{"compound": "FeNiN", "space_group": "P4/mmm", "system": "+1% biaxial strain in the (001) plane", "method": "DFT (PBEsol)", "net magnetization [Bohr magnetons per atom]": 0.8}
{"compound": "Zr3V2N5", "space_group": "Immm, no. 71", "method": "DFT (PBEsol)", "DOS within ~0.2 eV of E_F [states/eV per atom]": 0.563, "spin polarization near the Fermi level [%]": 32.11, "maximum site-projected spin moment [Bohr magnetons]": 1.111}
{"compound": "rock salt InTe", "measured": "a = 6.154 Å (NaCl type, metastable, retained from high pressure, X-ray powder diffraction); InTe (I4/mcm): density 6.29 g/cm³ (298 K)", "method": "DFT (PBE)", "cell length a [Å]": 6.287, "ρ [g/cm³]": 6.480, "mean NN distance [Å]": 3.143, "shortest Te nearest-neighbour distance [Å]": 3.143, "maximum distance from Te to its first-shell neighbors [Å]": 3.143}
{"compound": "RbPt2S3", "space_group": "R-3m, no. 166", "method": "DFT (r2SCAN)", "conduction-band effective mass [m₀]": 0.50}
{"compound": "GeSi2O6", "space_group": "C222, no. 21", "system": "biaxially strained by +3% in the (010) plane", "method": "SevenNet-l3i5 (machine-learned potential)", "volume per atom [Å³/atom]": 15}
{"compound": "W", "space_group": "Fm-3m, no. 225", "measured": "W (Im-3m): bulk modulus 307 GPa", "method": "EAM (force field)", "remark": "doubtful: the cell is unstable against strain in DFT", "bulk modulus B_0 [GPa]": 167}
{"compound": "niccolite (NiAs)", "method": "r2SCAN+rVV10", "DOS within ~0.2 eV of E_F [states/eV per atom]": 0.485, "⟨v_F⟩ [10⁵ m/s]": 6.046}
{"compound": "Sr2HfTiO6", "space_group": "P4/mmm", "system": "+1% uniaxial strain along [100]", "method": "DFT (PBEsol)", "remark": "doubtful", "direction-averaged hole mass m_h (harmonic mean) [m₀]": 1.222}
{"compound": "InGaAlP3", "space_group": "P3m1, no. 156", "system": "ε_biax = -3% in the (0001) plane, all other strains zero", "method": "HSE06@PBE", "calculated direct gap E_g,dir [eV]": 2.062}
{"compound": "GaB5N4P2", "space_group": "Amm2, no. 38", "method": "MACE-MPA-0+D3(BJ) (machine-learned potential)", "remark": "doubtful: it relaxed to a cell whose proportions differ from the given one's by over 8%; without LO-TO splitting", "highest-frequency Γ mode without LO–TO splitting [cm^-1]": 1220}
{"compound": "Cu3PS4", "space_group": "Pmn21", "system": "+6.75% shear strain between [100] and [001]", "measured": "unstrained Cu3PS4 (Pmn21): highest zone-centre phonon 539 cm⁻¹ (298 K, A' mode, IR and Raman)", "method": "DFT (PBEsol)", "remark": "without LO-TO splitting", "highest-frequency Γ mode without LO–TO splitting [cm^-1]": 489}
{"compound": "Hf2SnO6", "space_group": "P-3m1, no. 164", "system": "pressurized to 2.5 GPa", "method": "PET-MAD-S 1.6+D3(BJ) (machine-learned potential)", "min. optical phonon freq. at Γ (imag. as negative) [cm^-1]": 87.44}
{"compound": "VMo3Ge4Si4", "space_group": "Imm2, no. 44", "method": "DFT (PBEsol)", "DOS within ~0.4 eV of E_F [states/eV per atom]": 0.288}
{"compound": "rhombohedral SbI3", "system": "biaxially strained by +3% in the (0001) plane", "measured": "unstrained SbI3 (R-3): band gap 2.1 eV (single crystal, 295 K, optical absorption)", "method": "PBE+D3", "calculated energy band gap [eV]": 1.9}
{"compound": "CuInSSe", "space_group": "I212121, no. 24", "method": "DFT (PBE)", "volume per atom [Å³/atom]": 24}
{"compound": "ordered Hf0.5Zr0.5O2", "space_group": "Cmmm, no. 65", "system": "uniaxial [001] strain of +2%", "method": "DFT (PBE)", "maximum distance from Zr to its first-shell neighbors [Å]": 2.127, "average lateral strain [%]": -0.651}